Si5CSn4 (#160), under biaxial strain of +1% in the (11-20) plane by PBEsol -> volume per atom 23.6 Å³/atom
Nb5Se4 (I4/m) by SevenNet-l3i5 (machine-learned potential) -> volume per atom 19.2 Å³/atom
Ba5Bi2OS (#123) by HSE06 -> volume per atom 37.3 Å³/atom
HfZrTi2N4 (R3m), at 6 GPa by r²SCAN -> volume per atom 10.5 Å³/atom
rock-salt GaN (#225), under biaxial strain of -1.5% in the (110) plane by r²SCAN -> volume per atom 9.2 Å³/atom; vs experiment: unstrained GaN (P63mc): volume = 11.52 Å³/atom (diffraction)
Na6AsPS8 (#6), uniaxially strained by +2% along [001] by PET-OMAD-S (machine-learned potential) -> volume per atom 26.4 Å³/atom
In4BiS3 (#139), at 3 GPa by HSE06 -> volume per atom 23.5 Å³/atom
PbSeS (#127) by PBEsol -> volume per atom 24.5 Å³/atom
Bi4SSeTe4 (R3m), +2% uniaxial strain along [11-20] by r²SCAN+rVV10 -> volume per atom 32.6 Å³/atom
RuCu3Ti5 (#119) by PET-OMat-S (machine-learned potential) -> volume per atom 16.9 Å³/atom
MnPt3Ni4 (#123), under biaxial strain of +0.5% in the (001) plane by PBEsol (remark: not the ground state) -> volume per atom 12.6 Å³/atom
SrI2 (#166) by r²SCAN+rVV10 -> volume per atom 45.6 Å³/atom; vs experiment: SrI2 (Pbca): volume = 41.45 Å³/atom (diffraction)
Pd2Cu2Ag3 (#8), under biaxial strain of +3% in the (010) plane by PBEsol -> volume per atom 14.7 Å³/atom
Cr5Ir (P4/mmm), -3% biaxial strain in the (001) plane by MACE-MPA-0 (machine-learned potential) -> volume per atom 12.1 Å³/atom
C2H4O2SSe (Pc) by MACE-MPA-0+D3(BJ) (machine-learned potential) -> volume per atom 13.2 Å³/atom; vs experiment: volume = 11.87 Å³/atom (173 K, diffraction)
Hf2BiN (#160) by r²SCAN -> volume per atom 17.5 Å³/atom
VCr7 (P4/mmm) by r²SCAN -> volume per atom 11.5 Å³/atom
NbW2Se2Te4 (P3m1) by r²SCAN+rVV10 -> volume per atom 25.2 Å³/atom
HgP2 (R3m) by rev-vdW-DF2 -> volume per atom 22.9 Å³/atom
Ta2Mn3Al (#65) by MACE-MPA-0 (machine-learned potential) -> volume per atom 13.8 Å³/atom
CO2 (P42/mnm) by rVV10 -> volume per atom 14.0 Å³/atom; vs experiment: CO2 (Pa-3): volume = 14.82 Å³/atom (150 K, diffraction)
C18H8N4O2 (P21/c), at 4 GPa by rVV10 -> volume per atom 8.4 Å³/atom; vs experiment: C18H8N4O2 (P21/c) at ambient pressure: volume = 10.16 Å³/atom (296 K, diffraction)
Ti (#227) by revTPSS -> volume per atom 17.7 Å³/atom; vs experiment: Ti (P63/mmc): volume = 17.64 Å³/atom (diffraction)
V4CuTe8 (#216) by PET-OMat-S (machine-learned potential) -> volume per atom 25.3 Å³/atom
KTaO3 (Pm-3m), started as Pm-3m by SevenNet-0+D3(BJ) (machine-learned potential) -> volume per atom 12.9 Å³/atom; vs experiment: volume = 12.69 Å³/atom (298 K, diffraction)
PbHfSiO5 (#15), under biaxial strain of +0.75% in the (100) plane by r²SCAN -> volume per atom 13.7 Å³/atom
ZrRhGa (Pnma) by OFR2 -> volume per atom 16.7 Å³/atom
Pb2SiGe2 (R3m) by PET-OMat-S (machine-learned potential) -> volume per atom 29.6 Å³/atom
ordered Cd0.5Zn0.5O (#156) by MACE-MPA-0 (machine-learned potential) -> volume per atom 14.6 Å³/atom
LuTe (#187) by LDA -> volume per atom 25.7 Å³/atom; vs experiment: LuTe (Fm-3m): volume = 26.48 Å³/atom (diffraction)
LuNb2Al4 (I4/mmm), +2% biaxial strain in the (001) plane by PBEsol -> volume per atom 18.3 Å³/atom
Mg2Co2Ga3 (#12) by r²SCAN -> volume per atom 15.2 Å³/atom